Simulation summary

We ran r2SCAN+U+rVV10 on Co3TeO8 in R-3m (remark: without LO-TO splitting) and found that its highest zone-center phonon frequency is 670 cm-1. When BaAu2SiS4 in I222 is calculated with r2SCAN+rVV10 (remark: without LO-TO splitting), the highest zone-center phonon frequency is 507 cm-1. We ran r²SCAN on 10H-SiC in P3m1 (remark: without LO-TO splitting) and found that its highest zone-center phonon frequency is 965 cm-1. When SiC (3-layer polytype, F-43m) is measured, the highest zone-centre phonon is 795 cm⁻¹ (Raman). We ran r2SCAN+rVV10 on ZnC4N6 in Pnma (remark: has imaginary modes; without LO-TO splitting) and found that its highest zone-center phonon frequency is 2356 cm-1. We ran r2SCAN+U on Ca5VO6 in C2/m (remark: without LO-TO splitting) and found that its highest zone-center phonon frequency is 493 cm-1. When PbCdOCl2 in P21/c is calculated with r²SCAN (remark: without LO-TO splitting), the highest zone-center phonon frequency is 504 cm-1. When MgCdTe2 in P-4m2 is calculated with r2SCAN+rVV10 (remark: without LO-TO splitting), the highest zone-center phonon frequency is 260 cm-1. When C4H7ON in P-1 is calculated with r2SCAN+rVV10 (remark: without LO-TO splitting), the highest zone-center phonon frequency is 3281 cm-1. When AlF3 in Cmmm is calculated with r²SCAN (remark: has imaginary modes; without LO-TO splitting), the highest zone-center phonon frequency is 682 cm-1. When RbSbO2 in C2/c is calculated with r²SCAN (remark: without LO-TO splitting), the highest zone-center phonon frequency is 620 cm-1. We ran r²SCAN on BaZnSi3O8 in P-1 (remark: without LO-TO splitting) and found that its highest zone-center phonon frequency is 1120 cm-1. We ran r2SCAN+rVV10 on WOF4 in I4 (remark: without LO-TO splitting) and found that its highest zone-center phonon frequency is 895 cm-1.